Calculated properties

crystal & space group & system & theory & remark & result & experimental value \\
\hline
rhodium diselenide (RhSe$_2$) & P$\bar{3}$m1 & - & optB86b-vdW & - & calculated band gap 0.00 eV & RhSe2 (phase not stated): optical gap 0.6 eV (298 K) \\
SnTiSr$_2$O$_6$ & P4/mmm & - & vdW-DF-C09 & - & calculated smallest direct gap 2.373 eV & - \\
Co$_9$Mg$_5$Sb$_7$ & P$\bar{6}$ & - & GGA-PBE & - & density of states within about 0.4 eV of the Fermi level 0.832 states/eV per atom & - \\
La2Au4AgAl & R-3m & - & PW91 & - & formation energy -0.59 eV per atom & - \\
hcp Ru & P63/mmc & -2.4% biaxial strain in the (10-10) plane, other dimensions held & EAM (force field) & - & lowest optical phonon at the zone centre (negative if imaginary) 84.03 cm⁻¹ & - \\
ordered PbZr$_{0.5}$Ti$_{0.5}$O$_3$ & P4mm & - & r²SCAN & - & bulk modulus 108 GPa & PbZr0.5Ti0.5O3 (alloy): bulk modulus 76 GPa (ceramic, sample possibly porous) \\
Cu$_4$Pt & R$\bar{3}$m & +1.5% (0001) biaxial strain & MEAM (force field) & - & volume 12.9 Å³ per atom & - \\
TiGe$_3$O$_8$ & Immm & at the lattice parameters of TiSi$_3$O$_8$ & DFT-LDA & - & electron effective mass 1.26 electron masses & - \\
M'-yttrium orthotantalate & P2/c & +2.4% (010) biaxial strain & PET-OMAD-S (machine-learned potential) & - & energy relative to the unstrained cell 13.99 meV/atom; mean in-plane stress, positive in tension 7.378 GPa & - \\
InTlMg$_{10}$ & C2 & -3.6% (001) biaxial strain & RPBE & - & density of states within about 0.4 eV of the Fermi level 0.384 states/eV per atom & - \\
Co$_3$Si & P6$_3$/mmc & ferromagnetic (0001) sheets with alternating magnetization & GGA-PBEsol & - & magnetic moment 0.00 μB per atom & - \\
Pb$_2$SbTaO$_6$ & Amm2 & - & vdW-DF & doubtful: it includes the strain energy of another functional's geometry & formation energy -1.86 eV per atom & - \\
ZrTi3O8 & C222 & +2.4% biaxial strain in the (100) plane & GGA-PBEsol & - & energy relative to the unstrained cell 8.285 meV/atom; mean in-plane stress, positive in tension 4.751 GPa & - \\
zircon-type ZrSiO$_4$ & - & +1.5% (100) biaxial strain & HSE06@PBE & - & calculated smallest direct gap 6.939 eV & - \\
GePb2C3 & C2/m & - & GGA-PBEsol & - & volume 17.0 Å³ per atom & - \\
PbSn4S5 & I4/mmm & - & MACE-MPA-0 (machine-learned potential) & - & volume 25.5 Å³ per atom & - \\
Sc$_3$InO$_6$ & Cm & - & GGA-PBE & - & formation energy -2.95 eV per atom & - \\
ScB$_7$N$_8$ & Cm & +1% uniaxial strain parallel to [010] & GFN1-xTB (tight binding) & - & energy relative to the unstrained cell 1.924 meV/atom; uniaxial stress, positive in tension 6.743 GPa & - \\
vysotskite (palladium(II) sulfide) & - & 12 GPa & GGA-PBEsol & - & volume 15.7 Å³ per atom & PdS (P42/m) at ambient pressure: volume 17.08 Å³/atom (diffraction) \\
L10 PtNi & - & - & RPBE & - & magnetic moment 0.57 μB per atom & PtNi (disordered, Fm-3m): saturation moment per atom 0.25 μB (disordered, vibrating sample magnetometer) \\
Pb$_2$GeGa$_5$ & P3m1 & - & PET-MAD-S 1.6 (machine-learned potential) & - & bulk modulus 49 GPa & - \\
BiAlSr$_2$O$_6$ & Fm$\bar{3}$m & 9 GPa & rev-vdW-DF2 & - & electron effective mass 0.22 electron masses & - \\
Al5GaWO12 & P1 & - & GGA-PBE & - & volume 9.5 Å³ per atom & - \\
AlGa$_5$As$_6$ & P3m1 & +1.6% uniaxial strain parallel to [1$\bar{1}$00] & HSE06@PBE & - & calculated smallest direct gap 0.840 eV & - \\